DFT results

* In<sub>4</sub>Bi<sub>3</sub>Sb [Fm-3m]: r2SCAN+rVV10 magnetic moment 0.0 μB per atom
* Sc<sub>2</sub>Ga<sub>2</sub>Hf<sub>5</sub>O<sub>16</sub> [C2/m], (001) surface: r2SCAN ionization energy 6.9 eV
* In<sub>3</sub>O<sub>4</sub> [Fd-3m], (311) surface: r2SCAN+rVV10 surface energy 0.7 J/m²
* Ca<sub>2</sub>InS<sub>3</sub> [P-3m1], (0001) surface: r2SCAN+rVV10 work function 4.6 eV
* gamma-Y<sub>2</sub>Si<sub>2</sub>O<sub>7</sub> [P2<sub>1</sub>/c]: r2SCAN mean linear thermal expansion at 300 K in the full quasi-harmonic approximation by r2SCAN 1.6 10⁻⁶/K, share of the positive part of the expansion at 300 K that modes with a negative Grüneisen parameter cancel, by r2SCAN 52 %; vs expt.: linear thermal expansion coefficient 3.9 10⁻⁶/K (γ, ceramic, 300 to 1527 K)
* ZnInPS [R3m], temperature: 300: r2SCAN+rVV10 lattice thermal conductivity along c at 300 K by the Boltzmann equation in r2SCAN 16.81 W/(m K)
* LaCo<sub>2</sub>Ga [Pmma]: r2SCAN, with independent particles film's extinction coefficient k at 193 nm 1.84, film's refractive index n at 193 nm 1.15, thickness for an optical density of 3 at 193 nm 61 nm
* Sc<sub>4</sub>GeAs<sub>3</sub> [Cmmm]: r2SCAN magnetic moment 0.0 μB per atom
* ordered K<sub>2</sub>SnSbBr<sub>0.5</sub>Cl<sub>0.5</sub> [R3m], temperature: 600, bands: hse06, carriers: electrons, doping: 19: perturbation theory (r2SCAN) electronic permittivity, as AMSET was given it 6.7
* Cs<sub>5</sub>SnP<sub>3</sub> [Pnma]: r2SCAN formation energy -0.5 eV per atom
* PtVO<sub>4</sub> [C2/m], temperature: 300: HSE06 (remark: without scattering by spins) lattice thermal conductivity in its best direction at 300 K by the Boltzmann equation in HSE06 63.27 W/(m K), mean lattice thermal conductivity with one isotope of each element at 300 K by the Boltzmann equation in HSE06 34.18 W/(m K), lattice thermal conductivity along a at 300 K by the Boltzmann equation in HSE06 23.65 W/(m K), lattice thermal conductivity along b at 300 K by the Boltzmann equation in HSE06 63.27 W/(m K), lattice thermal conductivity along c at 300 K by the Boltzmann equation in HSE06 15.69 W/(m K)
* TlInS<sub>2</sub>-II [R-3m]: PBEsol electronic permittivity 10.92, lowest optical vibration at Γ 46 cm⁻¹, highest vibration at Γ, with the longitudinal shift 271 cm⁻¹, mean Born charge of In 4.16 e, largest principal refractive index 3.66; vs expt.: TlInS2 (C2/c): electronic permittivity 6.55 (in the basal plane, 300 K, Wemple-DiDomenico fit to the visible and near-infrared index)
* LiBO2 [Pbcm]: r2SCAN magnetic moment 0.0 μB per atom
* MgSc<sub>2</sub>O<sub>4</sub> [Fd-3m]: r2SCAN volume 12 Å³ per atom
* Cu<sub>4</sub>Au<sub>7</sub>Ge [P4/mmm]: r2SCAN formation energy 0.0 eV per atom
* KMg<sub>2</sub>Bi<sub>2</sub> [I4/mmm]: r2SCAN+rVV10, from the Fermi surface mean plasma frequency 2.91 eV
* Cr<sub>2</sub>B<sub>5</sub> [P-3m1]: r2SCAN shear modulus 247 GPa, Young's modulus 574 GPa
* Pb<sub>4</sub>Cu<sub>2</sub>O<sub>5</sub> [C2/c], temperature: 300: Boltzmann equation in PET-MAD, on a structure that the potential relaxed and DFT didn't share of the lattice thermal conductivity that is tunnelling between modes at 300 K by the Boltzmann equation in a learned potential 9.52 %, share of the heat-carrying phonons' scattering that is by four-phonon collisions at 300 K by the Boltzmann equation in a learned potential 10.8 %, free path beyond which half of the heat is carried at 300 K by the Boltzmann equation in a learned potential 21.1 nm, lattice thermal conductivity along a at 300 K by the Boltzmann equation in a learned potential 2.93 W/(m K), lattice thermal conductivity along b at 300 K by the Boltzmann equation in a learned potential 1.36 W/(m K), lattice thermal conductivity along c at 300 K by the Boltzmann equation in a learned potential 3.66 W/(m K)
* CsHg<sub>2</sub>AlSe<sub>4</sub> [P3<sub>1</sub>21], (0001) surface: r2SCAN surface energy 0.2 J/m²
* GeSi<sub>4</sub>Se<sub>6</sub> [F-43m]: r2SCAN density 3.61 g/cm³, energy above competing phases 46 meV/atom, cohesive energy 3.81 eV/atom
* Ag<sub>7</sub>TlSe [P4/nmm]: phonons alone in r2SCAN, at 300 K mean free path of electrons at 300 K in r2SCAN 18.7 nm
* KYMg<sub>2</sub>Se<sub>4</sub> [P-3m1]: HSE06 theoretical least direct gap 3.33 eV
* ScInS<sub>2</sub> [P6<sub>3</sub>/mmc]: HSE06 theoretical least direct gap 2.21 eV, density 4.11 g/cm³, energy above competing phases 50 meV/atom
* Nd<sub>2</sub>Zn<sub>6</sub>PbGe<sub>2</sub> [Amm2], (131) surface: r2SCAN surface energy 0.8 J/m²
* NaLuF<sub>4</sub> [C2/m]: r2SCAN volume 13 Å³ per atom
* Mg(OH)Br [P-3m1], (10-10) surface: r2SCAN+rVV10 surface energy 0.2 J/m²
* Li<sub>2</sub>HfTa<sub>2</sub>Ir<sub>3</sub>Ga<sub>2</sub>As [Imm2]: HSE06 magnetic moment 0.0 μB per atom
* LuAu<sub>2</sub>ScS<sub>4</sub> [Pmc2<sub>1</sub>]: r2SCANh magnetic moment 0.0 μB per atom
* RuPdAl<sub>2</sub> [P4/mmm]: r2SCAN magnetic moment 0.0 μB per atom
* Sc<sub>4</sub>MgHfOs<sub>4</sub> [P4/m]: r2SCAN volume 17 Å³ per atom
* In6Ga [P4/mmm]: r2SCAN, for the best-conducting or the mean polarisation energy of the lowest plasmon for the best-conducting or the mean polarisation 11.32 eV
* spinel MgAl<sub>2</sub>S<sub>4</sub>: r2SCAN formation energy -1.4 eV per atom